Computed values

- originally adsorbate-free diamond(100) with rows of non-buckled dimers in 2×1 order, with 7.9 O nm⁻² added by adsorption, removal of one surface atom as CO2(g), 1.01 nm² supercell: RPBE//r2SCAN+rVV10 (remark: not checked against measurements; a rebuilt layer, which a real surface needn't reach; an upper bound; its electronic state is in doubt; r2SCAN+rVV10's magnetism here may be an artefact) removal energy (at the easiest site found, with any ligands taken from the surface) 2.28 eV
- C-type Sc₂O₃: optB88-vdW//rev-vdW-DF2 (remark: on a k-mesh that can miss the band edges) calculated band gap 3.89 eV; vs experiment: optical gap = 5.65 eV (polycrystal, Tauc analysis of the UV absorption edge)
- P21/c-phase ZrO₂ with 12.5% of cation sites Gd, 6.25% of cation sites Ge and 3.12% of O sites vacant to compensate charge, 0 GPa, Zr₂₆Gd₄Ge₂O₆₂ quasirandom supercell, single configuration: LDA (remark: not checked against measurements; 4f levels left out) calculated band gap (counting any defect levels) 3.40 eV
- oxygen vacancy (V_O) close to the interface between amorphous HfO₂ and amorphous In₃GaZn₂O₈, d = 4.3 Å from interface 2 into a-HfO₂, local coordination 3 × Hf, E_F = E_V (a-In₃GaZn₂O₈), μ ref. O₂ molecule: HSE06 (remark: one site in one model; not checked against measurements) formation energy (charge 0) 6.62 eV
- F₂ adsorbed on chlorinated m-HfO₂(1̄11) (2.3 nm⁻² terminal Cl, 6.9 nm⁻² bridging Cl), molecular adsorbate, areal density 0.76 nm⁻²: HSE06-D3//r2SCAN+rVV10 (remark: not checked against measurements; at best metastable, as a reacted form is lower in r2SCAN+rVV10) adsorption energy (negative if bound) 0.15 eV
- electron-induced heterolytic cleavage CH₂F₂ → CHF₂⁺ + H⁻ in the gas phase: r2SCAN-D4//ωB97X-D3(BJ) (remark: not checked against measurements) thermochemical threshold energy at 0 K 12.21 eV
- reaction HfCp(NH)* → HfCpN* + H* on Hf/N-terminated HfN(100): optB88-vdW//rev-vdW-DF2 (remark: this method puts whole depositions too far uphill; the program warned about an electronic state) reaction energy (each species adsorbed separately) 0.40 eV
- MoOBr3 adsorbed on Si-terminated tetragonal MoSi2(112): r2SCAN+rVV10//rev-vdW-DF2 (remark: the same calculation in rev-vdW-DF2 missed its lab check; some starts fell apart, so it may be short-lived) adsorption energy (negative if bound) -4.02 eV, formation energy (against Mo(s), HBr(g), H2O(g) and H2(g)) -4.78 eV
- chlorine atom replacing selenium in a free-standing 2H-WSe₂ monolayer: HSE06 (remark: a lower bound, as the guest's own compounds aren't counted; not checked against measurements) formation energy when neutral (W-rich, with Cl from Cl2 gas) 0.51 eV, formation energy when neutral (Se-rich, with Cl from Cl2 gas) 1.49 eV
- amorphous In-Ga-Zn oxide (In:Ga:Zn = 1:1:4), O atom (bonded to 1 In and 2 Ga; 2.98 Å from the defect) at an O vacancy (charge 0; the missing O was bonded to 1 Ga and 2 Zn; nearest metals Zn at 1.5 Å, Ga at 1.6 Å, Zn at 1.8 Å, Zn at 3.4 Å and In at 3.6 Å): r2SCAN (remark: not checked against measurements; a learned potential made the glass; with the core hole its sign may differ) initial-state O 1s binding-energy shift (relative to its element's mean in the defect-free film) -0.21 eV, initial-state O 1s binding-energy shift (relative to the same atom without the defect) -0.10 eV
- ZrO₂:Ce (6.25 cat%) in the monoclinic P21/c phase, epitaxial constraint: polar phase (001), biaxial strain 0%, orientation of lowest energy for this phase, 1 SQS, Zr₃₀Ce₂O₆₄: PBEsol (remark: not checked against measurements) energy relative to the polar Pca21 film -33.8 meV per formula unit
- 3C-SiC in F-43m, O on C's site next to P on Si's site, in its lowest form at each charge: HSE06 (remark: the pair may not be bound; not checked against measurements) change in formation energy at a hydrostatic volume change of -1.5% (charge +2, Fermi level at the valence band top) -12 meV, change in formation energy at a hydrostatic volume change of +1.5% (charge +2, Fermi level at the valence band top) 9 meV, change in formation energy at -2% biaxial strain in the (001) plane in the most favourable orientation (charge +2, Fermi level at the valence band top) 126 meV, change in formation energy at +2% biaxial strain in the (001) plane in the most favourable orientation (charge +2, Fermi level at the valence band top) 294 meV, change in formation energy at -1% strain under uniaxial stress along [110] in the most favourable orientation (charge +2, Fermi level at the valence band top) 66 meV, change in formation energy at +1% strain under uniaxial stress along [110] in the most favourable orientation (charge +2, Fermi level at the valence band top) 14 meV